{"compound": "In₄Au₂Ni", "space_group": "R3̄m", "method": "PET-OMat-S (machine-learned potential)", "remark": "without LO-TO splitting", "top zone-centre optical mode [cm-1]": 204}
{"compound": "TaWCSe2", "space_group": "P3m1", "method": "rVV10", "V/N [Å3/atom]": 17.4}
{"compound": "CdCu₂SiSeTe₃", "space_group": "Cm", "method": "HISS", "softest optical mode frequency at q = 0 (negative if unstable) [cm-1]": 49.35}
{"compound": "InAlTeS₅", "space_group": "P1", "method": "TM", "direction-averaged hole mass mh (harmonic mean) [m₀]": 1.357}
{"compound": "Sc₂SeS", "space_group": "R3m", "method": "SCAN+rVV10", "heat of formation [eV atom⁻¹]": -1.92}
{"compound": "ScSbSe₃", "space_group": "P2₁/m", "method": "DFT-PBEsol", "heat of formation [eV atom⁻¹]": -0.96}
{"compound": "3R-MoS₂", "space_group": "R3m", "system": "1 GPa", "method": "DFT (LDA)", "V/N [Å3/atom]": 16.6, "observed": "MoS2 (R3m) at ambient pressure: volume 17.68 Å³/atom (diffraction)"}
{"compound": "Al₂Te₃", "space_group": "I4₁md", "method": "DFT-r2SCAN", "remark": "without LO-TO splitting", "top zone-centre optical mode [cm-1]": 393}